Formula & Space group & Case & experiment & Functional & Remark & Result \\
\hline
MnPtSb & - & (110) film, about 11 Å thick, with Sc for the outermost Mn & - & GGA-PBE & - & density of electronic states g(E) within roughly 0.2 eV on either side of the Fermi level 0.327 states/eV per atom; spin polarization P close to the Fermi level 53.44 %; maximum spin magnetic moment on a single atom 3.838 μ_B \\
Al$_{4}$B$_{4}$Sb$_{5}$As$_{3}$ & P3m1 & arsenic-site selenium (next to 4 B), sublattice concentration 1/9 & - & GGA-PBE & - & unit cell dimension a 3.942 Å; unit cell dimension c 26.30 Å; mean distance between the dopant and its 4 nearest neighbours 2.678 Å; relative change in volume per atom 1.187 % \\
TiSi$_{2}$O$_{6}$ & C2 & - & - & GGA-PBE & - & average volume per atom 15.4 Å3/atom \\
Ca$_{4}$SbAsSe & P3m1 & - & - & GGA-PBEsol & doubtful: the cell and its end members may not have kept one structure & formation energy referenced to the P$\bar{6}$m2 phases of Ca$_{4}$Sb$_{2}$Se and Ca$_{4}$As$_{2}$Se 0.734 meV/atom \\
In$_{2}$GaSb$_{3}$(010) surface & Imm2 & 6.9 Å thick film & - & HSE & - & CBM depth below vacuum 4.23 eV \\
Ni (nickel) & - & (111)-oriented surface, 8.0 Å thick film & - & GGA-PBEsol & - & nearest-neighbor distance averaged over all atoms 2.428 Å; slab thickness between the outermost nuclei 5.938 Å; shortest interatomic distance 2.428 Å \\
beta-SbO2 & C2/c & (001) surface, 6.5 Å film & - & PBE+D3(BJ) & doubtful: it includes the strain energy of another functional's geometry & surface formation energy 1.64 J/m^2 \\
Co3O4 & Fd-3m & neutral Co vacancy (4-fold site), 28-atom cell, Co-rich & - & GGA-PBE & doubtful & formation energy 1.65 eV \\
PdSe2 & Pa-3 & (100) surface, 9.3 Å film & - & PET-OMat-S (machine-learned potential) & - & surface formation energy 0.21 J/m^2 \\
Li$_{3}$BN$_{2}$ (lithium boron nitride) & I4$_{1}$/amd & - & a = 6.6, c = 10.35 Å (powder XRD) & GGA-PBEsol & - & unit cell dimension a 6.568 Å; unit cell dimension c 10.20 Å \\
HfNb$_{2}$TiC$_{4}$(010) surface & C2/m & 6.3 Å thick film & - & optB88-vdW & - & work function Φ 4.08 eV \\
TiAl (titanium aluminide) & P$\bar{6}$m2 & (11$\bar{2}$0)-oriented surface, 10.1 Å thick film & - & PET-OMAD-S (machine-learned potential) & - & surface formation energy 1.67 J/m^2 \\